Computed values

- Ti₃Ni₃Li₄Sb₂O₁₆ [Cm]: r2SCAN+U cell volume per atom 10 Å³ per atom
- MnNaF₄ [P2₁/c]: r2SCAN cell volume per atom 13 Å³ per atom; vs lab value: volume 12.81 Å³/atom (diffraction)